DFT results

* delafossite YCuO2 (R-3m, #166): PBEsol volume 15.1 A^3/atom
* ordered Ga0.5Al0.5N (R-3m, #166): PET-MAD-S 1.6 (machine-learned potential) volume 8.8 A^3/atom
* K (potassium metal) (Im-3m, #229): PET-OMAD-S (machine-learned potential) volume 70.6 A^3/atom; vs measured: volume = 71.77 Å³/atom (66 K, diffraction)
* epsilon-TiH2 (I4/mmm): LDA volume 6.8 A^3/atom; vs measured: volume = 7.25 Å³/atom (diffraction)